Simulation summary

- Zr4CoRh5Sn4 (space group Pm): DFT-r2SCAN total magnetic moment per atom 0.14 Bohr magnetons per atom
- La3Ru2Ge3 (space group C2/m), under biaxial strain of -1% in the (010) plane: PET-OMAD-S (machine-learned potential) V/N 22.3 A^3/atom
- HfPt7 (space group Fm-3m): DFT-HSE06 density of states within about 0.2 eV of the Fermi energy 0.808 states/eV per atom
- Pb2BeZnSe4 (space group Pmmm): DFT-PBEsol ΔEf -0.20 eV per atom
- ZrPtSi3 (space group P2/m): DFT-HSE06 density of states within about 0.2 eV of the Fermi energy 0.204 states/eV per atom
- Hf5MnCo4 (space group P4/mmm): PET-OMat-S (machine-learned potential) incompressibility 147 GPa
- SbSO (space group I4/mmm): optB86b-vdW density of states within about 0.2 eV of the Fermi energy 0.098 states/eV per atom
- SmB5C (space group P4mm): SevenNet-l3i5 (machine-learned potential) ΔEf -0.30 eV per atom
- titanite-type CaGe2O5 (space group C2/c), at p = 16 GPa: AM05 calculated smallest direct gap 3.558 eV
- KNa2Ag3O6 (space group C2/m): DFT-r2SCAN electron band mass 0.66 m₀
- MnPd3Ni12 (space group P4/mmm): optB88-vdW total magnetic moment per atom 0.74 Bohr magnetons per atom
- HfZrSnSe6 (space group R-3), R-3 atomic arrangement with 100% mixed pairs: r2SCAN+D3(BJ) ΔEf -1.14 eV per atom
- Hf3VRh4 (space group I4/mmm), on the lattice of Nb3VRh4: DFT-HSE06 density of states within about 0.2 eV of the Fermi energy 0.518 states/eV per atom, electron spin polarization in an energy window around EF -0.56 %
- TaHfW2 (space group Fm-3m): DFT-PBEsol min. optical phonon freq. at Γ (imag. as negative) 138.1 cm^-1
- C6H8N10O10 (space group P-1), under biaxial strain of -1.6% in the (010) plane: HSE06+D3 lattice constant a 6.590 Å, cell parameter along the b axis 6.834 Å, length of lattice vector c 8.046 Å, density 1.875 g/cm^3, mean NN distance 1.202 Å, minimum distance from H to its nearest neighbors 1.021 Å; vs experiment: C6H8N10O10 (P-1): a = 6.713, b = 6.77, c = 8.138 Å (173 K, X-ray diffraction, on the paper's own axes)
- TiSn3O8 (space group Immm), under biaxial strain of +1% in the (001) plane: DFT-HSE06 V/N 11.8 A^3/atom